DFT results

In₂GaSb₃ (#6), substitutional tellurium on the antimony site (site 2 of 6), 1 in every 12 substituted by DFT (r2SCAN) (remark: doubtful) -> substitutional energy 0.02 eV
Mg₃ZnO₄ (#221), neutral oxygen monovacancy (next to 6 Mg), calculated in a cell of 32 atoms by HSE06@PBE -> calculated largest energy gap near the Fermi level 2.156 eV, calculated HOMO-LUMO energy gap ΔE_HL 2.156 eV
GeSi₃O₈ (#81), neutral silicon monovacancy (site 2 of 2), 24-atom cell, μ_i = μ_i(pure element) by DFT-PBEsol -> formation enthalpy 16.71 eV
(001)-oriented MoGeSi surface (#63), 9.3 Å thick film by SevenNet-0 (machine-learned potential) -> E_surf 0.85 J m-2
CsSbP2O8 (P-3), neutral P vacancy, 36-atom cell, from the pure elements by PBEsol+D3 (remark: doubtful: it includes the strain energy of another functional's geometry) -> formation enthalpy 10.12 eV
CaF2 (Fm-3m), neutral Ca vacancy, 24-atom cell, F-rich by DFT (LDA) -> formation enthalpy 2.17 eV
NiCuZn₂ (#47), substitutional iron on the nickel site, doped at 1 in 8, biaxially strained by -2.4% in the (010) plane (tetragonal {001}) by DFT (r2SCAN) -> density of states within about 0.4 eV of the Fermi energy 0.375 states/eV per atom, DOS spin polarization near E_F -5.16 %, total magnetic moment per cell 2.328 Bohr magnetons, largest single-site spin moment (m_max) 2.753 Bohr magnetons
Al₂PbGeI₂, substitutional tin on the germanium site in a sheet, 1 in every 4 substituted by DFT-PBEsol (remark: doubtful: it includes the strain energy of another functional's geometry) -> substitutional energy 0.09 eV
SnPbGe2 (Pmn21), (100) surface, 8.8 Å film by DFT-PBEsol -> electron work function 4.45 eV
W2Se3S (Cm), sheet, 1 layer by PBE+D3(BJ) (remark: doubtful) -> average electron effective mass 0.48 m_0
aluminium nitride (AlN) (#139), -2% biaxial strain in the (001) plane by DFT-PBE -> lattice parameter a 2.820 Å, lattice parameter c 4.153 Å
MnCoFe₄O₈ (#216) by DFT-PBEsol (remark: doubtful: it includes the strain energy of another functional's geometry) -> energy of mixing ΔE_mix (reference states: CoFe₂O₄ and MnFe₂O₄, both in space group Fd3̄m) -36.06 meV atom⁻¹
RbVF₃ (#221) by DFT-PBEsol -> largest single-site spin moment (m_max) 2.516 Bohr magnetons
GeCrTe₃, isolated sheet by DFT-PBE -> ionization potential (IP) 4.84 eV
LiSbTe₂ (#164) by DFT-PBE -> elastic constant C13 17.16 GPa, elastic constant C33 45.29 GPa, elastic constant C44 19.03 GPa, Poisson's ratio from the Hill-averaged bulk and shear moduli 0.248, polycrystalline P-wave velocity 3.183 km s⁻¹, polycrystalline transverse sound velocity 1.843 km s⁻¹
molybdenum diboride (MoB₂), (112̄0)-oriented slab, thickness ≈ 11 Å, Nb substituted for the outermost Mo by DFT-PBEsol -> density of states within about 0.2 eV of the Fermi energy 0.438 states/eV per atom
ScZnInO₄ (#160), neutral copper in an interstitial position, 28-atom cell, μ_i = μ_i(pure element) by optB88-vdW (remark: doubtful: it includes the strain energy of another functional's geometry) -> formation enthalpy 3.10 eV
(101̄0)-oriented 4H-carborundum surface, 10.7 Å film with H-terminated surfaces by HSE06@PBE -> calculated bandgap energy 3.57 eV [experiment: bulk SiC (4H, P63mc): band gap = 3.26 eV (below 5 K)]
vacancy-ordered double perovskite cesium hexachlorotellurate(IV), (111)-oriented surface, 6.2 Å thick film by DFT (r2SCAN) -> electron affinity (EA) 3.19 eV
Ru₄GeSi₃ (#146), substitutional manganese on the ruthenium site (next to 1 Ge, 6 Ru and 6 Si), Mn doping level: 25% by DFT-PBE -> total magnetic moment per cell 1 Bohr magnetons, largest single-site spin moment (m_max) 1.140 Bohr magnetons
Mg₂CdHgTe₄ (#1), neutral tellurium monovacancy (next to 2 Cd and 2 Mg), 32-atom cell, μ_i = μ_i(pure element) by PET-OMat-S (machine-learned potential) -> formation enthalpy 2.77 eV
1T-PtSe2 (P-3m1), sheet, 2 layers by DFT (LDA) -> electron affinity (EA) 4.84 eV
(001)-oriented NiIrGe surface (#129), 6.1 Å thick film by DFT-PBEsol -> E_surf 1.73 J m-2
(112̄0)-oriented KYS₂ surface (#166), 8.1 Å thick film by HSE06@PBE -> calculated bandgap energy 3.66 eV [experiment: KYS2 (R-3m): band gap = 4.01 eV (doped, band edge in photoluminescence excitation)]